Computed values

At the DFT (r2SCAN) level, GaAsO4 [C2221] shows a volume of 14.8 Å³ per atom. When GaAsO4 (P3121) is measured, the volume is 13.63 Å³/atom (293 K, diffraction).